Hg₂AsI₂ [P-1], at 2 GPa; r²SCAN+D3(BJ); atomic volume 30.8 Å³/atom
RbNaAuBi [Ama2]; DFT-PBEsol; θ_D from the mean sound velocity 102.7 K
lead hafnate [R3m]; WC; theoretical band gap E_g 2.96 eV; vs expt.: PbHfO3 (perovskite, Pbam): band gap 3.4 eV (optical measurement)
BaNb2O6 [C2/m], -0.8% uniaxial strain along [001]; G0W0+BSE; ground-state direct-exciton binding energy 0.994 eV; real part of the complex refractive index at 589 nm with excitonic effects 2.051
AlGaSeS [Pm]; SCAN+rVV10 (remark: doubtful: the cell isn't fully relaxed); electron effective mass 0.49 m0
Hf₃STe₄Se [P1]; optB88-vdW (remark: doubtful: it includes the strain energy of another functional's geometry); formation enthalpy -1.08 eV atom⁻¹
STO [R-3]; DFT-PBEsol; formation enthalpy -3.14 eV atom⁻¹; vs expt.: SrTiO3 (Pm-3m): formation enthalpy -1672.4 kJ/mol, or -3.4666 eV/atom (298 K)
Na₂LaO₆I [R-3], +2% biaxial strain in the (11-20) plane; DFT-HSE06; theoretical minimum direct band gap 4.359 eV
PtNiGe₂Si₂ [R-3m]; DFT-PBEsol (remark: without LO-TO splitting); highest Γ-point phonon frequency 300 cm-1
CdSbO₂F [P2₁/m], +0.5% biaxial strain in the (100) plane; DFT (LDA); atomic volume 15.0 Å³/atom
Mg2GeO4 [Cmc21]; r²SCAN+D3(BJ); average ε_∞ 3.391; directionally averaged long-wavelength refractive index 1.842; vs expt.: Mg2GeO4 (Fd-3m): refractive index 1.769 (powder, at 589 nm, grain immersion in white light)
Cu3AlNi2O6 [C2/m]; DFT-PBEsol (remark: doubtful: it relaxed to a cell whose proportions differ from the given one's by over 8%); density of electronic states g(E) within roughly 0.4 eV on either side of the Fermi level 0.380 states/eV per atom; spin polarization ratio near the Fermi energy 80.77 %; Hill-averaged shear modulus G_H 51.63 GPa; Young's modulus (Voigt–Reuss–Hill average) 141.3 GPa; highest zone-center phonon frequency of the computed cell 685.2 cm-1; largest on-site spin moment 0.806 μB
Zr₆GaSi [Pm-3], on the lattice of Nb6GaSi; DFT (LDA); density of electronic states g(E) within roughly 0.2 eV on either side of the Fermi level 1.184 states/eV per atom
Ti₂NAs [R3m]; MACE-MPA-0 (machine-learned potential) (remark: without LO-TO splitting); highest Γ-point phonon frequency 534 cm-1
Sc₂Te₂O₆ClF [Pm]; SevenNet-l3i5+D3(BJ) (machine-learned potential) (remark: without LO-TO splitting); highest Γ-point phonon frequency 821 cm-1
Na₂ThBr₅Cl [Cm]; PET-OMat-S+D3(BJ) (machine-learned potential); atomic volume 32.1 Å³/atom
Y₆AlSn [P4/mmm]; PET-OMAD-S (machine-learned potential) (remark: without LO-TO splitting); highest Γ-point phonon frequency 206 cm-1
Ag₃AuS₂ [R32]; DD-RSH-CAM; theoretical minimum direct band gap 2.606 eV
TiCu2Ga [P4/mmm]; DFT-r2SCAN; ρ(300 K) 26.7 uOhm cm
HfZr₂Ru₃Fe₃Si₃ [Imm2]; DFT-HSE06; theoretical density 9.242 g cm⁻³; average nearest-neighbor distance ⟨d_NN⟩ 2.606 Å; cell length a 4.265 Å; lattice parameter b 12.79 Å; cell length c 6.032 Å; mean Zr–neighbor distance (8 nearest neighbors) 2.614 Å
TiNb₂Al₉ [Fmmm]; PET-MAD-S 1.6 (machine-learned potential); lowest zone-centre optic mode frequency (negative when imaginary) 107.0 cm-1
Mg₃Cd₃Se₂Te₄ [P3m1], +0.5% biaxial strain in the (0001) plane; DFT-PBEsol; lowest zone-centre optic mode frequency (negative when imaginary) 20.31 cm-1
TiPtCu [P4/nmm]; DFT-PBEsol; ρλ product along [001] 22.27 10⁻¹⁶ Ω m²
ScPd₂AgGa₂ [P-3m1]; DFT-PBEsol; lowest zone-centre optic mode frequency (negative when imaginary) 62.46 cm-1